Calculations on Zn4P6ON12 (#217) with r²SCAN yield a dν/dP of the highest-wavenumber mode of 4.5 cm-1/GPa, a mode Grüneisen parameter of the highest-frequency phonon of 0.68, a minimum mode Grüneisen parameter γ_min (ω ≥ 50 cm-1) of -0.24 and a bulk modulus of 169 GPa. With r²SCAN, we obtain for delafossite silver aluminate (#166) a dν/dP of the highest-wavenumber mode of 4.9 cm-1/GPa, a mode Grüneisen parameter of the highest-frequency phonon of 1.18, a minimum mode Grüneisen parameter γ_min (ω ≥ 50 cm-1) of -1.2 and a bulk modulus of 172 GPa. With r2SCAN+rVV10, we obtain for In4Se3S2 (C2/m) a dν/dP of the highest-wavenumber mode of 4.5 cm-1/GPa, a mode Grüneisen parameter of the highest-frequency phonon of 0.86, a minimum mode Grüneisen parameter γ_min (ω ≥ 50 cm-1) of 0.46 and a bulk modulus of 49 GPa. With r2SCAN+rVV10, we obtain for SnSb2Te4 (#166) a dν/dP of the highest-wavenumber mode of 2.8 cm-1/GPa, a mode Grüneisen parameter of the highest-frequency phonon of 0.50, a minimum mode Grüneisen parameter γ_min (ω ≥ 50 cm-1) of -0.1 and a bulk modulus of 32 GPa. Experimentally, it has a bulk modulus of 31.6 GPa (300 K, high-pressure powder XRD).